S₂SeZn₃ in P3m1, +2.4% (112̄0) biaxial strain, out-of-plane dimension fixed by DFT-PBE (remark: doubtful) -> average high-frequency dielectric constant 6.511, mean long-wavelength refractive index 2.552
tetragonal germanium dioxide, (001) in-plane biaxial strain of +0.75% by DFT-PBE (remark: doubtful) -> average high-frequency dielectric constant 4.596, mean long-wavelength refractive index 2.144; vs measured: unstrained GeO2 (P42/mnm): electronic permittivity 4.4 (along c); unstrained GeO2 (tetragonal, rutile, P42/mnm): refractive index 2.05
B2 rubidium iodide by DFT (LDA) -> average high-frequency dielectric constant 3.556, mean long-wavelength refractive index 1.886, optical birefringence (extraordinary minus ordinary) 0.000; vs measured: RbI (Fm-3m): electronic permittivity 2.59, refractive index 1.6474 (at 589.3 nm)
LuF3 in P-3m1, +2.4% biaxial strain in the (0001) plane by DFT-PBE -> average high-frequency dielectric constant 2.337, mean long-wavelength refractive index 1.529, optical birefringence (extraordinary minus ordinary) -0.013; vs measured: unstrained LuF3 (Pnma): electronic permittivity 2.367 (along b, 295 K, polarized infrared reflectance), refractive index 1.525 (at 589 nm)
chalcopyrite-type N₂NaP, (001) in-plane biaxial strain of -2.4% by DFT (LDA) -> average high-frequency dielectric constant 4.021, mean long-wavelength refractive index 2.005, optical birefringence (extraordinary minus ordinary) 0.022
w-aluminum nitride, applied [0001]–[11̄00] shear of +2.25% by DFT (LDA) -> average high-frequency dielectric constant 4.476, mean long-wavelength refractive index 2.116; vs measured: unstrained AlN (P63mc): electronic permittivity 4.6, refractive index 2.15 (infrared)
AsGa₂P in P3m1 by DFT-PBE (remark: doubtful) -> average high-frequency dielectric constant 11.99
zirconium titanate (ZrTiO₄) in I4̄m2, (001) in-plane biaxial strain of -1% by DFT (LDA) -> average high-frequency dielectric constant 5.587, mean long-wavelength refractive index 2.364, optical birefringence (extraordinary minus ordinary) -0.159; vs measured: ZrTiO4 (Pbcn): refractive index 2.2 (film, at 500 nm)
α-quartz silica in P3₁21 by DFT (LDA) -> average high-frequency dielectric constant 2.497, mean long-wavelength refractive index 1.580, optical birefringence (extraordinary minus ordinary) 0.009; vs measured: electronic permittivity 2.4 (α-quartz), refractive index 1.5418 (quartz, at 656.3 nm, 293 K), size of the birefringence 0.009 (quartz, amethyst quartz)
O2-type lithium cobalt oxide, (0001) in-plane biaxial strain of -1.5% by DFT-PBEsol (remark: doubtful) -> average high-frequency dielectric constant 8.655, mean long-wavelength refractive index 2.942
lithium bismuthate (LiBiO₃) in R3̄c, keeping the LiNbO₃ lattice by DFT-PBE (remark: doubtful) -> average high-frequency dielectric constant 5.719
rock-salt SrTe in Fm-3m, -1.2% biaxial strain in the (111) plane by PBE+D3 -> average high-frequency dielectric constant 6.182, mean long-wavelength refractive index 2.486, optical birefringence (extraordinary minus ordinary) 0.007; vs measured: unstrained SrTe (Fm-3m): refractive index 2.408 (at 589 nm)
BInN₂ in P3m1 by DFT-PBEsol (remark: doubtful) -> average high-frequency dielectric constant 8.082
Rb2PtC2 in P-3m1, on the lattice of K2PtC2 by DFT-PBE (remark: doubtful) -> average high-frequency dielectric constant 6.777, mean long-wavelength refractive index 2.603
zincblende aluminum arsenide in F4̄3m by DFT-PBEsol -> average high-frequency dielectric constant 9.549, mean long-wavelength refractive index 3.090, optical birefringence (extraordinary minus ordinary) 0.000; vs measured: electronic permittivity 8.16 (sphalerite, extrapolated to high frequency), refractive index 3.2 (zincblende, 298 K)
cubic barium zirconate in Pm3̄m, uniaxial strain ∥ [111]: +1% by DFT-PBE -> average high-frequency dielectric constant 4.880; vs measured: unstrained BaZrO3 (Pm-3m): electronic permittivity 4